DFT results

fcc Ir in Fm-3m by PBEsol -> volume 14 Å³ per atom [observed: volume 14.15 Å³/atom (diffraction)]
Ta2Nb2TiC5 (tantalum niobium titanium carbide) in Cm, -1.2% biaxial strain parallel to (010) by PBE -> volume 11 Å³ per atom
indium monosulfide in I4/mcm, uniaxial strain ε = +1.5% along [001] by SevenNet-0 (machine-learned potential) -> volume 26 Å³ per atom [observed: unstrained InS (Pnnm): volume 23.29 Å³/atom (diffraction)]
GeSiN2O in P21, +0.75% biaxial strain parallel to (100) by revPBE+D3(BJ)-ATM -> volume 13 Å³ per atom
ordered NaCl0.6I0.4 in C2/m, -0.5% biaxial strain parallel to (001) by PET-OMAD-S (machine-learned potential) -> volume 26 Å³ per atom
ordered Hg0.5Zn0.5Se in P3m1, +1.6% biaxial strain parallel to (0001) by r2SCAN -> volume 27 Å³ per atom
FeLa2BiO6 (iron lanthanum bismuth oxide) in R-3 by PBE -> volume 15 Å³ per atom
MoSn intermetallic in P63mc by MACE-MPA-0 (machine-learned potential) -> volume 22 Å³ per atom
FeCoPdNi intermetallic in Pmmm, +1.5% biaxial strain parallel to (100) by EAM (force field) -> volume 12 Å³ per atom
trigonal selenium by r²SCAN+rVV10 -> volume 27 Å³ per atom [observed: volume 27.10 Å³/atom (diffraction)]
InB5N6 in P-62m, 4 GPa by GFN1-xTB (tight binding) -> volume 9 Å³ per atom
ordered Mg0.25Zn0.75O in P3m1, +2% biaxial strain parallel to (0001) by LDA -> volume 12 Å³ per atom
Ti3TaCo12 in R-3m, -1.2% biaxial strain in the (0001) plane by LDA -> volume 11 Å³ per atom
Y2CaSe4 (yttrium calcium selenide) in Fd-3m by PBE -> volume 31 Å³ per atom
elpasolite cesium sodium lanthanum chloride by RPBE -> volume 36 Å³ per atom
wurtzite AlN in P63mc, -1.5% biaxial strain in the (0001) plane by PBE+D4 -> volume 10 Å³ per atom [observed: unstrained AlN (P63mc): volume 10.43 Å³/atom (diffraction)]
Cd3F2Br2Cl2 in Fmmm, +2% uniaxial strain along [010] by revPBE+D3 -> volume 30 Å³ per atom
MgZnSi2O6 in Cm by PET-OMAD-S (machine-learned potential) -> volume 10 Å³ per atom
NbSiAs in P4/nmm by AM05 -> volume 16 Å³ per atom [observed: volume 16.04 Å³/atom (diffraction)]
tetragonal perovskite barium titanate, +0.75% biaxial strain parallel to (001) by PET-MAD-S 1.6 (machine-learned potential) -> volume 13 Å³ per atom [observed: unstrained BaTiO3 (P4mm): volume 12.86 Å³/atom (diffraction)]
LiInF2 in P4/mmm by SevenNet-0 (machine-learned potential) -> volume 18 Å³ per atom
Li4WO4 (lithium tungsten oxide) in I4/m by PBE -> volume 11 Å³ per atom
RuFeCTe in Pmn21 by PBEsol -> volume 15 Å³ per atom
Ti3WSi4 (titanium tungsten silicide) in Pmmm by PBE -> volume 15 Å³ per atom
Co4InTl in P-6m2, at 2 GPa by CHGNet 0.3.0 (machine-learned potential) -> volume 14 Å³ per atom
Al5GaSb6 in P31m by PET-MAD-S 1.6 (machine-learned potential) -> volume 29 Å³ per atom
NiTa2O6 in P42/mnm, spins ferromagnetic by PBEsol+U -> volume 11 Å³ per atom [observed: NiTa2O6 (P42/mnm): volume 11.33 Å³/atom (diffraction)]
D022 MoAl3 by EAM (force field) (remark: doubtful: it relaxed to a cell whose proportions differ from the given one's by over 8%) -> volume 17 Å³ per atom [observed: MoAl3 (Cm): volume 15.11 Å³/atom (diffraction)]
bixbyite In2O3 in Ia-3 by CHGNet 0.3.0 (machine-learned potential) -> volume 14 Å³ per atom [observed: volume 12.94 Å³/atom (diffraction)]
tantalum ditelluride in Pa-3 by SevenNet-0 (machine-learned potential) -> volume 27 Å³ per atom [observed: TaTe2 (C2/m): volume 26.32 Å³/atom (diffraction)]
Ti3Sb (titanium antimonide) in Pm-3n, uniaxial strain ε = -2% along [110] by PET-OMAD-S (machine-learned potential) -> volume 17 Å³ per atom [observed: unstrained Ti3Sb (Pm-3n): volume 17.76 Å³/atom (diffraction)]
LaIn6 in P4/nbm by PBEsol -> volume 26 Å³ per atom